DFT results

| formula | space group | system | functional | remark | result | experiment |
|---|---|---|---|---|---|---|
| SrTiN$_{2}$ | P4/nmm | - | RS-DDH | - | computed E$_{g}$ (direct) 1.629 eV | band gap 1.63 eV (polycrystal, optical absorption edge) |
| SrPt$_{4}$In | F-43m | - | rev-vdW-DF2 | - | electronic DOS in a window of about ±0.2 eV centered on the Fermi energy 0.342 states/eV per atom | - |
| stannite Cu$_{2}$HgSnSe$_{4}$ | I-42m | uniaxial strain ∥ [110]: +1% | HISS | - | computed E$_{gap}$ 0.78 eV | unstrained Cu2HgSnSe4 (stannite, I-42m): band gap 0.17 eV (300 K, direct) |
| CaHfGeO$_{5}$ | C2/c | - | DFT-PBEsol | doubtful | harmonic mean of the directional hole effective masses 0.861 mₑ | - |